| compound | symmetry | case | lab value | theory | result |
|---|---|---|---|---|---|
| tetragonal YTaO₄ (yttrium tantalum oxide) | No. 115 | at 4 GPa | YTaO4 (P2/c) at ambient pressure: volume 12.22 Å³/atom (diffraction) | PET-OMAD-S (machine-learned potential) | volume 11 Å³ per atom |
| wurtzite HgTe | - | - | HgTe (F-43m): Poisson's ratio 0.35 (290 K, Hill average from single-crystal stiffnesses), longitudinal speed of sound 2.76 km/s (298 K); HgTe (zincblende, F-43m): Debye temperature 143 K (T → 0 limit, from elastic constants, ultrasonic pulse superposition) | PET-MAD-S 1.6+D3(BJ) (machine-learned potential) | elastic constant C44 10.35 GPa; Poisson's ratio (Hill average) 0.359; longitudinal speed of sound in a polycrystal 2.759 km/s; transverse speed of sound in a polycrystal 1.294 km/s; elastic Debye temperature 132.7 K |